How well do first-principles methods describe beta-Ta (P42/mnm)?

Lattice constant a. Calculations give 10.24 Å with DFT (PBE) and 10.12 Å with DFT (PBEsol). Experiment gives 10.194 Å (tetragonal beta-uranium type, X-ray diffraction).

Lattice constant c. Calculations give 5.336 Å with DFT (PBE) and 5.28 Å with DFT (PBEsol). In the lab it is 5.313 Å (β).

Density. Calculations give 16.09 g/cm³ with DFT (PBE), 16.63 g/cm³ with DFT (PBEsol) and 16.3 g/cm³ with DFT (r2SCAN). In the lab it is 16.326 g/cm³ (β).